Compound & Space group & lab value & Theory & Remark & Result \\
\hline
Cd$_{5}$STe$_{4}$ & I$\bar{4}$ & - & HSE06 & - & lattice parameter a 10.15 Å; lattice parameter c 6.425 Å; density 5.540 g/cm^3; average nearest-neighbor distance 2.702 Å; average nearest-neighbor distance around Te (CN = 4) 2.837 Å \\
CoRh$_{7}$ & Fm$\bar{3}$m & - & r2SCAN & not the ground state; without LO-TO splitting & top zone-centre optical mode 252 cm⁻¹ \\
Fe$_{3}$Ge & Pm$\bar{3}$m & Fe3Ge (P63/mmc): volume = 12.21 Å³/atom (diffraction) & SevenNet-0 (machine-learned potential) & - & cell volume per atom 12.2 Å^3/atom \\
In2Al2AsSb3 & P3m1 & - & r2SCAN & - & cell volume per atom 30.5 Å^3/atom \\